Computed values

According to PET-MAD-S 1.6+D3(BJ) (machine-learned potential), coronene (C24H12) (at 4 GPa) (remark: doubtful: it relaxed to a cell whose proportions differ from the given one's by over 8%) has an average volume per atom of 8.0 Å3/atom. In the lab, C24H12 (P21/c) at ambient pressure shows a volume of 9.92 Å³/atom (diffraction).
At the DFT-PBEsol level, SrRuSe3 in Pnma shows an average volume per atom of 21.4 Å3/atom.
At the DFT-r2SCAN level, Zr2Co3NiSi4 in P-4m2 (remark: doubtful) shows an average volume per atom of 13.4 Å3/atom.
According to DFT (LDA), In2CoNiSn2 in R3m (-0.8% biaxial strain in the (11-20) plane) has an average volume per atom of 18.5 Å3/atom.